| Compound | Space group | System | measured | Functional | Remark | Result |
|---|---|---|---|---|---|---|
| CdZnCl4 | C2/m | +2.4% biaxial strain in the (100) plane | - | PBE+D3(BJ) | - | computed smallest direct gap 3.541 eV |
| ZrHfCl₈ | P2 | (100)-plane biaxial strain: -1% | - | PBE+D3(BJ) | doubtful | hole mass (harmonic mean over directions) 1.943 m_e |
| SnSrO₂ | Cmc2₁ | - | - | HSE06@PBE | - | computed band gap 1.61 eV |
| full-Heusler Pd₂MnSb | - | uniaxial [001] strain of +1.6% | unstrained Pd2MnSb (L2_1 Heusler, Fm-3m): saturation moment per atom = 1.1 μB | LDA (VWN) | - | net magnetic moment 1.05 μB per atom |
| Si₅C₃ | P4̄3m | pressure: 2 GPa | - | r²SCAN | - | lattice constant a 4.628 Å; density 2.956 g/cm³; mean distance to the nearest neighbour 1.982 Å; mean distance from the C site to its 4 nearest neighbours 1.956 Å |
| CoCaCl₅ | C2/c | - | - | GGA-PBEsol | - | net magnetic moment 0.11 μB per atom |
| LuInGa2O6 | R3 | +1.6% biaxial strain in the (0001) plane, other dimensions held | - | GGA-PBEsol | - | mean distance to the nearest neighbour 2.016 Å; shortest distance from Lu to its first shell of neighbours 2.156 Å; longest distance from Lu to its first shell of neighbours 2.283 Å |
| Ag2Li3Cl4Br | R3m | - | - | MACE-MPA-0 (machine-learned potential) | - | formation energy -1.35 eV per atom |
| NbSrO₂Se | P4/mmm | - | - | DFT-LDA | - | density 5.794 g/cm³; mean distance to the nearest neighbour 2.296 Å; lattice constant a 4.046 Å; lattice constant c 5.104 Å; mean distance from the Se site to its 2 nearest neighbours 2.552 Å |
| MnCu3N | P4/mmm | - | - | GGA-PBE | not the ground state | density of states within about 0.2 eV of the Fermi level 0.442 states/eV per atom; spin polarisation near the Fermi level -52.23 %; largest spin moment on one atom 2.901 μB |
| CrVO4 | Cmmm | - | CrVO4 (Cmcm): volume = 11.38 Å³/atom (diffraction) | DFT-LDA | - | volume 9.2 Å³ per atom |
| Ga₄SbAs₃ | P4̄3m | in the In₄SbAs₃ lattice | - | PET-OMAD-S (machine-learned potential) | without LO-TO splitting | highest zone-center phonon frequency 190 cm⁻¹ |
| Ta3NbC4 | Cmmm | +1% biaxial strain in the (001) plane | - | GGA-PBEsol | - | density of states within about 0.2 eV of the Fermi level 0.333 states/eV per atom; energy relative to the unstrained cell 4.307 meV/atom; mean in-plane stress, positive in tension 6.625 GPa |
| WMoO4 | Cmmm | - | - | GGA-PBE | doubtful: it includes the strain energy of another functional's geometry | formation energy -1.88 eV per atom |
| InGaSe2 | - | sheet, -0.75% biaxial strain in its plane | - | rev-vdW-DF2 | - | computed band gap 1.48 eV |
| PtHf3C3Sn | P3m1 | at 6 GPa | - | LAK | - | density of states within about 0.2 eV of the Fermi level 0.250 states/eV per atom |
| Bi₃Ca | Pm3̄m | - | - | GGA-PBE | doubtful | density of states within about 0.2 eV of the Fermi level 0.451 states/eV per atom; mean Fermi velocity 9.757 10⁵ m/s |
| GeSi₃O₈ | P321 | ordered, space group P321, 12% unlike pairs | - | GGA-PBEsol | - | density 2.400 g/cm³; mean distance to the nearest neighbour 1.640 Å; lattice constant a 5.099 Å; lattice constant c 17.51 Å |
| Li₂O | Fm3̄m | - | - | GGA-PBE | - | computed smallest direct gap 5.430 eV |
| Co₈TiNb₂Ta | P3m1 | uniaxial [0001] strain of +1.5% | - | PET-OMat-S (machine-learned potential) | - | energy relative to the unstrained cell 2.404 meV/atom; uniaxial stress, positive in tension 3.979 GPa |
| Ba3IrMn2O9 | R3m | - | - | SCAN | doubtful | density of states within about 0.4 eV of the Fermi level 0.278 states/eV per atom; spin polarisation near the Fermi level -59.48 % |
| AsCu3 | Pm-3m | - | AsCu3 (phase not stated): formation enthalpy = -2.8 kcal/mol (298 K) | r2SCAN+SOC | - | formation energy 0.04 eV per atom |
| WZr₂SnTe₈ | P3m1 | - | - | rev-vdW-DF2 | - | density of states within about 0.4 eV of the Fermi level 0.547 states/eV per atom |
| wurtzite InSb | - | +2.4% strain along [11̄00], no Poisson relaxation | unstrained InSb (zincblende, F-43m): highest zone-centre phonon = 179.6 cm⁻¹ (300 K, polarized micro-Raman) | GGA-PBE | without LO-TO splitting | highest zone-center phonon frequency 162 cm⁻¹ |